DFT results

At the PBE level, Al3N8P3 (space group P-6) shows an enthalpy of formation of -0.82 eV per atom.
At the PBEsol level, CsRbAu2O4 (space group Amm2) (remark: doubtful) shows a lattice parameter a of 6.047 Å and a mean distance to the closest neighbouring atom of 2.218 Å.
At the GFN1-xTB (tight binding) level, B2NP (space group P-6m2) (at 3 GPa) (remark: doubtful: it relaxed to a cell whose proportions differ from the given one's by over 8%) shows an electron band mass of 0.73 m₀.
According to r²SCAN, HfNZr (space group Cmmm) (+2% uniaxial strain along [010], other dimensions held) has an electronic DOS in a window of about ±0.2 eV centered on the Fermi energy of 0.422 states/eV per atom, a total energy per atom referenced to zero strain of 6.596 meV per atom and a uniaxial normal stress (compression negative) of 6.462 GPa.
At the RPBE level, Ag2Br4Pd (space group P4/mmm) shows a directionally averaged hole effective mass (harmonic mean) of 1.394 m₀.
At the PBEsol level, ZrTiO4 (space group P-4m2) (at 3 GPa) shows a cell volume per atom of 10.2 Å³ per atom.
In experiments on CuInTe2 (I-42d), the volume is 29.33 Å³/atom (diffraction). At the r²SCAN level, chalcopyrite CuInTe2 shows a cell volume per atom of 30.3 Å³ per atom.
According to PET-MAD-S 1.6 (machine-learned potential), Ta2Nb3VN6 (space group P3m1) has an enthalpy of formation of -1.35 eV per atom.
At the PET-OMat-S (machine-learned potential) level, InSb (space group Immm) shows an energy difference ΔE with respect to the wurtzite phase of 110.9 meV per atom.
At the PW91 level, full-Heusler MnNi2Sn (-2.25% biaxial strain in the (111) plane) shows an electronic DOS in a window of about ±0.2 eV centered on the Fermi energy of 0.648 states/eV per atom, an avg. Fermi velocity vF of 4.402 10⁵ m/s, a spin polarisation of the electronic states near the Fermi level of -29.56 % and a largest on-site spin moment of 3.327 μB.
At the PBE level, LaO6SbTi2 (space group Cm) shows an electronic DOS in a window of about ±0.2 eV centered on the Fermi energy of 0.125 states/eV per atom.
At the PBEsol level, a sheet of MgCdCl4 (+1.5% biaxial strain in its plane) shows a calculated minimum direct band gap of 4.271 eV.
At the SCAN level, RuCoAl2 (space group I4/mmm) (+2% uniaxial strain along [100]) (remark: doubtful) shows an electronic DOS in a window of about ±0.2 eV centered on the Fermi energy of 0.326 states/eV per atom.
At the PET-OMat-S (machine-learned potential) level, PbSeTeZn (space group R3m) (remark: doubtful: this method may have relaxed the cell to another structure than the given one) shows a lowest zone-center optical phonon frequency (negative if imaginary) of 24.29 cm⁻¹.
According to SCAN, HfNb5C5 (space group Cm) has a calculated electronic band gap of 0.00 eV.
According to r²SCAN, N5VW4 (space group I4/m) (at 4.5 GPa) has a calculated electronic band gap of 0.00 eV.
At the PET-MAD-S 1.6+D3(BJ) (machine-learned potential) level, a nanosheet of ordered W0.5Mo0.5S2 shows a mean 2D Young's modulus of 132.4 N/m.
According to PET-OMat-S+D3(BJ) (machine-learned potential), AlBP2 (space group P-6m2) has a bulk modulus B of 48 GPa.
Experiment gives CSi (P63mc) a band gap of 3.0 eV (6H, indirect). At the PBEsol level, 6H-CSi (space group P63mc) (started as P63mc (form 2)) shows a calculated electronic band gap of 1.91 eV.
At the r²SCAN level, omega-phase Ti (remark: without LO-TO splitting) shows a highest phonon wavenumber at q = 0 (without LO–TO splitting) of 235 cm⁻¹.
According to PBEsol, CuO3Ta (space group R-3c) (remark: doubtful) has a directionally averaged hole effective mass (harmonic mean) of 2.528 m₀.
In experiments on VO2 (P42/mnm), the volume is 9.77 Å³/atom (diffraction). At the PBEsol+U level, O2V(R) (remark: doubtful: the run may have ended in a false, metastable or unconverged electronic or spin state) shows a cell volume per atom of 9.9 Å³ per atom.
According to r²SCAN, eta2-AlCu has an electronic DOS in a window of about ±0.2 eV centered on the Fermi energy of 0.203 states/eV per atom.
At the SCAN level, CNNbTa (space group P3m1) (remark: doubtful: it includes the strain energy of another functional's geometry) shows an enthalpy of formation of -0.80 eV per atom.
According to PBE, Se5TaV (space group Pm) (remark: doubtful) has a directionally averaged hole effective mass (harmonic mean) of 2.346 m₀.
According to vdW-DF-cx, Fe4Mn (space group R-3m) (at 4.5 GPa) has a calculated electronic band gap of 0.00 eV.
At the r²SCAN level, orthorhombic S2Si (at 2 GPa) shows a directionally averaged hole effective mass (harmonic mean) of 1.163 m₀.
According to WC+SOC, face-centered cubic Au has an electronic DOS in a window of about ±0.2 eV centered on the Fermi energy of 0.301 states/eV per atom and an avg. Fermi velocity vF of 12.71 10⁵ m/s.
According to r2SCAN+D3(BJ), AlAs8B7 (space group Fmm2) has an electron band mass of 0.30 m₀.
According to PBEsol, Fe4Ni3Pt (space group P4/mmm) has a lattice parameter a of 3.569 Å, a c of 7.199 Å, a calculated density of 10.77 g/cm3 and a mean distance to the closest neighbouring atom of 2.493 Å.
At the r²SCAN level, K2O6SbTa (space group P4/mmm) (+1% uniaxial strain along [110]) shows a calculated minimum direct band gap of 1.951 eV.
At the r²SCAN level, B2 TiCo (space group Pm-3m) shows a net magnetization of 0.44 μB per atom.